DFT results

Calculations on wolframite-type MnMoO4 [P2/c] with BLYP yield a volume of 11.7 Å³ per atom. When MnMoO4 (C2/m) is measured, the volume is 14.23 Å³/atom (diffraction).

Calculations on NaBaP3O9 [P212121, No. 19] with revPBE+D3 yield a volume of 14.1 Å³ per atom. In experiments on it, the volume is 14.02 Å³/atom (diffraction).

With HSE06, we obtain for NaCl-type BaO a volume of 21.2 Å³ per atom.

Calculations on cotunnite-type SrH2 [Pnma] with AM05 yield a volume of 14.5 Å³ per atom. Experiment gives it a volume of 14.93 Å³/atom (293 K, diffraction).

Calculations on Fe2B2O5 [P-1] with BEEF-vdW yield a volume of 10.5 Å³ per atom.

Calculations on NaSb [P21/c, No. 14] with vdW-DF3-opt2 yield a volume of 29.3 Å³ per atom. Experiment gives it a volume of 29.80 Å³/atom (diffraction).

Calculations on cubic BaF2 with PBE yield a volume of 20.3 Å³ per atom. Measurements on it find a volume of 19.86 Å³/atom (diffraction).

Calculations on Na3Sn2ClF6 [R-3c, No. 167] with B3LYP yield a volume of 18.6 Å³ per atom.

Calculations on BaPd(IO3)4 [P1, No. 1] with r2SCAN yield a volume of 16.9 Å³ per atom. Experiment gives it a volume of 16.60 Å³/atom (293 K, diffraction).

Calculations on YPtSb [F-43m, No. 216] with BLYP yield a volume of 25.5 Å³ per atom. When it is measured, the volume is 23.05 Å³/atom (diffraction).

With revPBE+D3, we obtain for monoclinic CsH2PO4 [P21/m, No. 11] a volume of 15.0 Å³ per atom. Experiment gives it a volume of 14.67 Å³/atom (diffraction).

With r²SCAN+rVV10, we obtain for Co2B [I4/mcm, No. 140] a volume of 8.5 Å³ per atom. As measured, it has a volume of 8.85 Å³/atom (diffraction).

With vdW-DF3-opt2, we obtain for SrBi2Nb2O9 [Cmc21, No. 36] a volume of 13.8 Å³ per atom. Experiment gives it a volume of 13.53 Å³/atom (diffraction).

With vdW-DF2, we obtain for chalcopyrite CuGaTe2 [I-42d] a volume of 31.4 Å³ per atom.

Calculations on half-Heusler HfPdSn with vdW-DF3-opt2 yield a volume of 21.0 Å³ per atom. Measurements on it find a volume of 20.83 Å³/atom (diffraction).

With revPBE+D3, we obtain for frohbergite (FeTe2) a volume of 20.2 Å³ per atom. In the lab, it shows a volume of 21.44 Å³/atom (diffraction).

With optB88-vdW, we obtain for antifluorite Li2Te [Fm-3m, No. 225] a volume of 22.9 Å³ per atom. In the lab, it shows a volume of 22.93 Å³/atom (diffraction).

Calculations on Magnéli phase V4O7 with AM05 yield a volume of 9.5 Å³ per atom. Measurements on V4O7 (P-1) find a volume of 10.04 Å³/atom (diffraction).

Calculations on LuMnO3 [P63cm] with HSE06+D3 yield a volume of 11.7 Å³ per atom. Experimentally, LuMnO3 (P63cm) has a volume of 11.96 Å³/atom (293 K, diffraction).

With r2SCAN, we obtain for skutterudite IrSb3 a volume of 25.4 Å³ per atom. In experiments on it, the volume is 24.76 Å³/atom (diffraction).

With LDA, we obtain for Mo3Sb7 [Im-3m, No. 229] a volume of 21.3 Å³ per atom.

With rVV10, we obtain for Mo5Ge3 [P63/mcm, No. 193] a volume of 15.8 Å³ per atom.

With rVV10, we obtain for cooperite (PtS) a volume of 19.5 Å³ per atom. When it is measured, the volume is 18.36 Å³/atom (diffraction).

Calculations on TlCl [Pm-3m] with HSEsol yield a volume of 27.1 Å³ per atom. Experiment gives it a volume of 29.68 Å³/atom (diffraction).

With AM05, we obtain for KV4O10 [Cmcm, No. 63] a volume of 13.4 Å³ per atom. Measurements on KV4O10 (Cmcm) find a volume of 13.26 Å³/atom (diffraction).

Calculations on tetragonal CsO2 [I4/mmm] with RPBE yield a volume of 27.6 Å³ per atom. Experiment gives CsO2 (I4/mmm) a volume of 24.55 Å³/atom (diffraction).

With r2SCAN, we obtain for SiS2-type BeBr2 a volume of 28.7 Å³ per atom. In the lab, it shows a volume of 26.77 Å³/atom (diffraction).

With r²SCANh, we obtain for monoclinic Cu6Sn5 a volume of 17.6 Å³ per atom. When Cu6Sn5 (C2/c) is measured, the volume is 17.78 Å³/atom (diffraction).

With revTPSS, we obtain for brownmillerite-type Sr2Co2O5 [Ima2, No. 46] a volume of 13.0 Å³ per atom. Experiment gives Sr2Co2O5 (Ima2) a volume of 13.36 Å³/atom (diffraction).

Calculations on Ti5Ge3 [P63/mcm, No. 193] with r²SCAN+rVV10 yield a volume of 15.9 Å³ per atom. In the lab, it shows a volume of 16.06 Å³/atom (diffraction).

Calculations on B2 TiRu [Pm-3m] with PBE yield a volume of 14.6 Å³ per atom. In experiments on it, the volume is 14.42 Å³/atom (diffraction).

Calculations on spinel CdCr2Se4 with revTPSS yield a volume of 22.3 Å³ per atom. Experiment gives CdCr2Se4 (Fd-3m) a volume of 22.07 Å³/atom (diffraction).